crystal & symmetry & case & functional & result & experiment \\
\hline
Lu1 Mg2 S3 & C2/m & - & r²SCAN & average volume per atom 18.3 Å3/atom & - \\
B1 Mo2 O12 Sb3 & P1 & gap: G0W0, wavelength: 589, thickness: 500 & r²SCAN & calculated Kane energy at the minimum direct band gap 0.06 eV & - \\
NaLi2BN2 & I4/mmm & - & PBEsol & mass per unit volume 2.02 g/cc & - \\
SrGaC3 & P6/mmm & - & r²SCAN, from the optical spectrum & plasma frequency of the conduction electrons 3.83 eV & - \\
Sc2RuBe & Fm-3m & - & a learned potential, on a structure that the potential relaxed and DFT didn't & MLIP-relaxed volume (no DFT relaxation) 16.10 Å3/atom; E$_f$ (MLIP energy and geometry, not DFT-relaxed) -0.340 eV per atom; energy relative to competing phases from a machine-learning potential, on a geometry optimized with the potential but not with DFT 70 meV atom⁻¹ & - \\
Ag4PbSI4 & P3m1 & - & HSE06 with spin-orbit coupling & single-axis share of the spin texture at the conduction band minimum in HSE06 50 %; CB-edge spin splitting Δ$_c$ from HSE06 334 meV; energy gap E$_g$ from the HSE06 hybrid functional with spin–orbit interaction 1.16 eV; HSE06 spin splitting at the valence band maximum 0.000 meV; Rashba parameter at the conduction band minimum (HSE06) 2.00 eV Å; Rashba parameter at the valence band maximum (HSE06) 0.01 eV Å & - \\
Al1 Br2 Cl2 Cu1 & C2 & - & HSE06 & calculated minimum direct band gap 4.41 eV & Al1 Br2 Cl2 Cu1 (alloy, P-42c): optical gap 4.39 eV (diffuse reflectance onset) \\
Li2 Mg3 Si2 & R3m & - & HSE06 & calculated band gap 0.38 eV & - \\
Ba1 Ca1 H7 La1 & P3m1 & - & r²SCAN & calculated band gap 1.32 eV & - \\
Br3 Ga1 La3 & Pm$\bar{3}$m & - & r²SCAN+rVV10 & mass per unit volume 5.29 g/cc; energy relative to the most stable decomposition products -36 meV atom⁻¹; cohesive energy of the solid 4.49 eV per atom; DOS at the Fermi level 0.23 per eV per atom & - \\
KPdSn & P4/nmm & - & r²SCAN & mass per unit volume 4.93 g/cc; cohesive energy of the solid 3.17 eV per atom; DOS at the Fermi level 0.294 per eV per atom & - \\
K2 Pd1 Te2 & Immm & - & r²SCAN+rVV10 & ΔE$_f$ -0.90 eV per atom & - \\
F5 Hf1 Rb1 & Cmcm & - & r²SCAN & magnetic moment per atom 0.00 μB/atom & - \\
In1 Li1 Mg1 & P3m1 & - & r²SCAN & ΔE$_f$ -0.22 eV per atom & - \\
SrGa$_2$S$_4$ (strontium thiogallate) & Cccm & - & r²SCAN & calculated minimum direct band gap 3.22 eV & - \\
VRhSi & Pnma & no spin & r²SCAN & average volume per atom 13.4 Å3/atom & - \\
Al1 Nb3 Zr2 & P6$_3$/mmc & - & r²SCAN & magnetic moment per atom 0.00 μB/atom & - \\
BaCa(CO3)2 & R32 & - & DD-r²SCANH with spin-orbit coupling & calculated band gap 8.51 eV & - \\
TlAu3S2 & P-3m1 & - & r²SCAN+rVV10 & ΔE$_f$ -0.13 eV per atom & - \\
Li5 Nb5 O24 W3 & R3 & - & DD-r²SCANH with spin-orbit coupling & smallest vertical gap relative to the band gap E$_g$, both from DD-r2SCANH 0.01 eV & - \\
Au3ScBr6 & P312 & - & r²SCAN & magnetic moment per atom 0.00 μB/atom & - \\
CuSeCN & P63mc & - & r²SCAN+rVV10 & static relative permittivity 5.4 & - \\
C1 Hf2 Te1 & P6$_3$/mmc & - & r²SCAN & calculated band gap 0.00 eV & - \\
Cl6 Hg2 Sn1 & I$\bar{4}$ & - & r²SCAN+rVV10 & mass per unit volume 4.31 g/cc; energy relative to the most stable decomposition products 51 meV atom⁻¹; cohesive energy of the solid 2.36 eV per atom & - \\